formula  symmetry  system  method  remark  result  measured
MgZnO2  Cmmm  +1% biaxial strain in the (001) plane, other dimensions held  PBEsol+D3(BJ)+U  -  theoretical smallest valence-to-conduction band gap at the same k-point 2.362 eV  MgZnO2 (alloy, P63mc): band gap = 4.5 eV (film)
CrRu2Sn  R-3m  -  PBEsol+SOC  -  DOS near EF (about ±0.4 eV) 0.522 states/eV per atom; maximum local spin moment 2.307 μ_B; magnitude of the largest atomic orbital magnetic moment 0.005 μ_B  -
orthorhombic Zr2AgGa  Pmm2, No. 25  -  DFT-PBEsol  -  DOS near EF (about ±0.2 eV) 0.709 states/eV per atom; ⟨vF⟩ 2.906 10⁵ m/s; Drude plasma energy ħω_p averaged over directions 3.364 eV; direction-averaged ρλ 16.34 10⁻¹⁶ Ω m²  -
tetragonal MgAgVO4  I-4, No. 82  -  DFT-HSE06  doubtful  average electron effective mass 1.30 m₀  -
orthorhombic NaLi2S9  Imm2, No. 44  -  DFT-HSE06  -  volume 21.1 Å³/atom  -
orthorhombic V2Co3Ni  Cmmm, No. 65  at 2.5 GPa  DFT-HSE06  without LO-TO splitting  highest optical phonon frequency at Γ 333 cm-1  -
tetragonal Rh2AgIn  P4/mmm, No. 123  -  DFT-HSE06  -  elastic stiffness c13 140.1 GPa; elastic stiffness c33 167.7 GPa; elastic stiffness c44 99.13 GPa; isotropic Poisson ratio (VRH) 0.348  -
hexagonal Sc2PBi  P63/mmc, No. 194  at 1 GPa  DFT-HSE06  without LO-TO splitting  highest optical phonon frequency at Γ 297 cm-1  -
rhombohedral Hf2FeZn3  R-3m, No. 166  -  DFT-PBEsol  -  volume 15.1 Å³/atom  -
orthorhombic Sr2Y2AgAuSe6  Amm2, No. 38  -  DFT (LDA)  doubtful: it includes the strain energy of another functional's geometry  formation enthalpy -1.52 eV atom⁻¹  -
tetragonal ordered CdS0.5Se0.5  P-4m2, No. 115  -  B3LYP  -  theoretical energy band gap 1.90 eV  -
orthorhombic ordered Ga0.5Al0.5As0.5Sb0.5  Pmm2, No. 25  at 4.5 GPa  PBEsol+D3  -  volume 24.2 Å³/atom  -